DFT results

Crystal & Symmetry & System & observed & Functional & Calculated band gap [eV] \\
\hline
ordered Sc0.5Ga0.5N & R-3m & - & - & PBE & 1.5 \\
In5AlAs6 & Cm & +3% [100] uniaxial strain & - & PBE & 0.0 \\
In2AlAs3 & I-4m2 & - & - & HSE06 & 0.9 \\
MgZn2O3 & Cm & +0.8% [100] uniaxial strain & MgZn2O3 (alloy, P63mc): band gap 3.99 eV (film, optical transmission) & LDA & 1.3 \\
ordered Mg0.75Zn0.25O & R-3m & - & - & GW (G0W0@PBE) & 5.8 \\
Pb2TiSnO6 & I4mm & biaxial ε∥ = +1%, (001) plane & - & revPBE & 2.1 \\
ScGe2SbS5 & P3m1 & - & - & HSEsol & 1.1 \\
monoclinic WO3 & P2_1/c & (001)-plane biaxial strain: +2%, cell clamped out of plane & unstrained WO3 (P21/c): band gap 2.7 eV & PBEsol & 1.3 \\